r2SCAN shifted to the HSE06 gap predicts that tetragonal BaCa$_{4}$Co$_{2}$N$_{4}$ (space group No. 130) has an ordinary refractive index at 589 nm of 2.91 and a refractive index for 589 nm light polarised parallel to the c-axis of 2.95.
In experiments on GeO2 (P3221), the refractive index is 1.695 (single crystal, at 589 nm, in the basal plane, polarizing microscope). In experiments on GeO2 (α-quartz type, P3121), the refractive index is 1.735 (along c). r2SCAN shifted to the HSE06 gap gives tetragonal GeO$_{2}$ (space group No. 87) an ordinary refractive index at 589 nm of 1.79 and a refractive index for 589 nm light polarised parallel to the c-axis of 1.86.
r2SCAN shifted to the HSE06 gap predicts that monoclinic CuAuSe$_{2}$S$_{2}$ (space group No. 11) has a principal refractive index at 589 nm (47° from a) of 3.49, a refractive index n$_{b}$ at 589 nm of 4.95 and a 589 nm refractive index for polarization 41° off the c-axis of 4.92.
r2SCAN shifted to the HSE06 gap gives AgIr2F11 (space group I4/mcm) an ordinary refractive index at 589 nm of 0.01 and a refractive index for 589 nm light polarised parallel to the c-axis of 2.17.
r2SCAN+U+rVV10 shifted to the HSE06 gap gives monoclinic CaFe$_{2}$Cl$_{6}$ (space group No. 12) a 589 nm refractive index for polarization 5° off the c-axis of 1.80, an index of refraction at 589 nm approximately perpendicular to the bc-plane of 1.85 and a refractive index n$_{b}$ at 589 nm of 1.87.
r2SCAN+U shifted to the HSE06 gap predicts that orthorhombic Sr$_{4}$CoHfO$_{8}$ (space group No. 65) has a refractive index along the a axis at 589 nm of 2.19, a refractive index n$_{b}$ at 589 nm of 2.28 and a refractive index for 589 nm light polarised parallel to the c-axis of 2.18.
r2SCAN+U shifted to the HSE06 gap predicts that LaCr(AsO4)2 (space group P-3m1) has an ordinary refractive index at 589 nm of 1.84 and a refractive index for 589 nm light polarised parallel to the c-axis of 1.87.
r2SCAN shifted to the HSE06 gap gives Rb3CdB5O10 (space group P21/c) a 589 nm refractive index for polarization 5° off the c-axis of 1.56, an index of refraction at 589 nm approximately perpendicular to the bc-plane of 1.57 and a refractive index n$_{b}$ at 589 nm of 1.57.
r2SCAN+rVV10 shifted to the HSE06 gap gives monoclinic KNaHgSe$_{2}$ (space group No. 13) a 589 nm refractive index for polarization 6° off the c-axis of 2.06, a refractive index n$_{b}$ at 589 nm of 2.31 and an index of refraction at 589 nm approximately perpendicular to the bc-plane of 2.45.
r2SCAN shifted to the HSE06 gap predicts that monoclinic PbGaF$_{5}$ (space group No. 15) has a principal refractive index at 589 nm (25° from a) of 1.61, a refractive index n$_{b}$ at 589 nm of 1.62 and a 589 nm refractive index for polarization 44° off the c-axis of 1.63.
r2SCAN+rVV10 shifted to the HSE06 gap gives monoclinic Na$_{2}$PbUSe$_{4}$ (space group No. 10) an index of refraction at 589 nm approximately perpendicular to the bc-plane of 2.52, a 589 nm refractive index for polarization 5° off the c-axis of 2.83 and a refractive index n$_{b}$ at 589 nm of 2.92.
r2SCAN+rVV10 shifted to the HSE06 gap predicts that monoclinic KHIBr (space group No. 6) has a principal refractive index at 589 nm (31° from a) of 1.62, a refractive index n$_{b}$ at 589 nm of 1.63 and a 589 nm refractive index for polarization 41° off the c-axis of 1.94.
r2SCAN shifted to the HSE06 gap gives orthorhombic Li$_{8}$P$_{2}$S (space group No. 71) a refractive index along the a axis at 589 nm of 2.53, a refractive index n$_{b}$ at 589 nm of 2.61 and a refractive index for 589 nm light polarised parallel to the c-axis of 2.58.
r2SCAN+U shifted to the HSE06 gap gives rhombohedral MnAl$_{2}$TiO$_{6}$ (space group No. 146) an ordinary refractive index at 589 nm of 2.13 and a refractive index for 589 nm light polarised parallel to the c-axis of 2.07.
r2SCAN shifted to the HSE06 gap gives monoclinic MgSc$_{2}$F$_{8}$ (space group No. 12) an index of refraction at 589 nm almost perpendicular to the ab-plane of 1.48, a refractive index n$_{b}$ at 589 nm of 1.50 and a principal refractive index at 589 nm (9° from a) of 1.55.
r2SCAN shifted to the HSE06 gap gives Rb2SeF6 (space group P-3m1) an ordinary refractive index at 589 nm of 1.66 and a refractive index for 589 nm light polarised parallel to the c-axis of 1.64.